Q: What does PBEsol give for orthorhombic Pt$_{3}$Zn$_{3}$Sn$_{2}$ (space group Pmm2)?
A: The electronic density of states near the Fermi level (within about 0.2 eV) is 0.346 states/eV per atom.

Task: estimate the rev-vdW-DF2 result for In2Al4N5P (space group P3m1).
Answer: formation enthalpy -0.82 eV atom⁻¹

Q: What does PET-OMat-S (machine-learned potential) give for B3Al3N5P (space group P3m1)?
A: The formation enthalpy is -0.86 eV atom⁻¹.

Q: What does PBE give for rhombohedral Nb$_{3}$Mo$_{3}$CoAg (space group R3) (+1.5% biaxial strain in the (0001) plane)?
A: The lattice constant a is 7.256 Å, the c lattice constant is 8.632 Å, the D$_{calc}$ is 9.282 g cm⁻³, the mean nearest-neighbour distance is 2.555 Å, the minimum first-shell coordination distance d$_{min}$ of Ag is 2.840 Å and the maximum first-shell Ag–neighbour separation r$_{max}$ is 2.880 Å.

Task: estimate the LAK result for orthorhombic MoMn (space group Cmmm) (remark: doubtful).
Answer: net magnetic moment μ 1.16 μB/atom

Task: estimate the PBE result for cubic K$_{2}$SeBr$_{6}$ (space group Fm-3m) (-1% uniaxial strain along [111]) (remark: doubtful).
Answer: harmonic mean of the directional hole effective masses 1.147 mₑ

Q: What does PBE give for tetragonal MnRuPt$_{3}$Ni$_{3}$ (space group P4mm) (+3% biaxial strain in the (001) plane)?
A: The lattice constant a is 3.951 Å, the c lattice constant is 7.069 Å, the D$_{calc}$ is 13.80 g cm⁻³, the mean nearest-neighbour distance is 2.585 Å, the minimum first-shell coordination distance d$_{min}$ of Ru is 2.584 Å and the maximum first-shell Ru–neighbour separation r$_{max}$ is 2.812 Å.

Task: estimate the PET-OMat-S (machine-learned potential) result for ErHfC4 (space group Pmmm).
Answer: G$_{H}$ 73.67 GPa, E$_{Hill}$ 192.6 GPa, Poisson's ratio from the Hill-averaged bulk and shear moduli 0.307, polycrystalline P-wave velocity 5.003 km/s, shear sound speed (polycrystalline) 2.641 km/s and Debye temperature derived from elastic moduli 403.8 K

Q: What does PBE give for delta-MoN (space group P63mc)?
A: The lattice constant a is 5.747 Å, the c lattice constant is 5.654 Å, the D$_{calc}$ is 9.033 g cm⁻³ and the mean nearest-neighbour distance is 2.146 Å.
When it is measured, a = 5.725, c = 5.608 Å (hexagonal, superstructure cell with doubled axes). When MoN (phase not stated) is measured, the density is 9180 kg/m³.

Q: What does WC give for rutile (TiO$_{2}$)?
A: The average volume per atom is 10.4 Å3/atom.
When TiO2 (P42/mnm) is measured, the volume is 10.40 Å³/atom (diffraction).

Task: estimate the r2SCAN result for Co2NiBi6O18 (space group P321).
Answer: max. atomic spin moment m$_{s}$ 1.590 Bohr magnetons

Q: What does LDA give for cubic Ni$_{3}$Si (space group Pm-3m)?
A: The incompressibility is 265 GPa.

Q: What does PBE+SOC give for beta′-AgZn?
A: The electronic density of states near the Fermi level (within about 0.2 eV) is 0.240 states/eV per atom and the avg. Fermi velocity v$_{F}$ is 14.78 10⁵ m/s.

Task: estimate the PBEsol result for hexagonal LaScO$_{3}$ (space group P6$_{3}$/mmc) (+1% uniaxial strain along [0001]).
Answer: low-frequency dielectric constant 19.7
Measurements on unstrained LaScO3 (Pnma) find a static permittivity of 30 (298 K).

Task: estimate the PET-MAD-S 1.6 (machine-learned potential) result for trigonal Ga$_{3}$As$_{2}$Sb (space group P3m1) (remark: without LO-TO splitting).
Answer: highest Γ-point phonon frequency 260 cm^-1

Task: estimate the GW (G₀W₀@PBE) result for tetragonal MgZnCl$_{4}$ (space group P-4m2) (+2% uniaxial strain along [110]).
Answer: calculated E$_{g}$^dir 6.690 eV

Q: What does vdW-DF-cx give for orthorhombic BaSrTi$_{2}$O$_{6}$ (space group Pmm2) (+1.5% uniaxial strain along [100])?
A: The strain energy is 2.196 meV per atom and the stress along the uniaxial loading direction (positive for tension) is 3.768 GPa.

Task: estimate the PBE result for tetragonal InAlP$_{2}$ (space group P-4m2) (-0.5% uniaxial strain along [110]) (remark: without LO-TO splitting).
Answer: highest Γ-point phonon frequency 402 cm^-1

Task: estimate the PBE result for orthorhombic Ta$_{10}$Ge$_{3}$Si$_{3}$ (space group Fmm2).
Answer: electronic density of states near the Fermi level (within about 0.4 eV) 0.373 states/eV per atom

Task: estimate the MACE-MPA-0 (machine-learned potential) result for rhombohedral YGaO$_{3}$ (space group R3c).
Answer: lowest optical phonon frequency at Γ (imaginary shown as negative) 149.9 cm^-1

Q: What does LAK give for triclinic YSc$_{2}$InN$_{4}$ (space group P1) (remark: doubtful: it includes the strain energy of another functional's geometry)?
A: The formation enthalpy is -1.45 eV atom⁻¹.

Q: What does PET-OMat-S (machine-learned potential) give for TiCoCu2Al2 (space group Amm2)?
A: The average volume per atom is 13.2 Å3/atom.

Q: What does MACE-MPA-0+D3(BJ) (machine-learned potential) give for HfPtS2Se2 (space group P2/m)?
A: The formation enthalpy is -0.89 eV atom⁻¹.

Task: estimate the AM05 result for trigonal CdZnO$_{2}$ (space group P3m1) (at 5 GPa).
Answer: average volume per atom 13.5 Å3/atom

Q: What does PBE give for orthorhombic Al$_{3}$B$_{4}$N$_{6}$P (space group Imm2)?
A: The electronic density of states near the Fermi level (within about 0.4 eV) is 0.077 states/eV per atom.

Q: What does optB88-vdW give for Ni3B (space group Pnma) (at 12 GPa)?
A: The average volume per atom is 9.0 Å3/atom.
Experiment gives Ni3B (Pnma) at ambient pressure a volume of 9.48 Å³/atom (293 K, diffraction).

Task: estimate the MACE-MPA-0 (machine-learned potential) result for cubic Mg$_{4}$ReN$_{4}$ (space group P-43m).
Answer: average volume per atom 12.7 Å3/atom

Task: estimate the PBEsol result for orthorhombic MoWO$_{6}$ (space group Amm2) (-1.6% biaxial strain in the (001) plane).
Answer: lattice constant a 7.274 Å, b lattice parameter 5.399 Å, c lattice constant 5.610 Å, D$_{calc}$ 5.665 g cm⁻³, mean nearest-neighbour distance 1.779 Å and minimum first-shell coordination distance d$_{min}$ of Mo 1.731 Å

Q: What does PBEsol give for trigonal Mg$_{3}$CdZn$_{2}$O$_{6}$ (space group P3m1)?
A: The average volume per atom is 12.5 Å3/atom.

Task: estimate the rSCAN result for monoclinic In$_{2}$Hf$_{2}$O$_{7}$ (space group C2/m) (at 6 GPa).
Answer: harmonic mean of the directional hole effective masses 1.939 mₑ

Q: What does AM05 give for GeS (space group R3m) (+0.75% biaxial strain in the (0001) plane)?
A: The average volume per atom is 20.1 Å3/atom.
As measured, unstrained GeS (Pnma) has a volume of 20.48 Å³/atom (diffraction).

Q: What does r2SCAN give for orthorhombic InGaP$_{2}$ (space group Pmn2$_{1}$) (-2.25% biaxial strain in the (001) plane, other dimensions held)?
A: The calculated band gap is 1.70 eV.
Experiment gives unstrained InGaP2 (phase not stated) a band gap of 1.8 eV.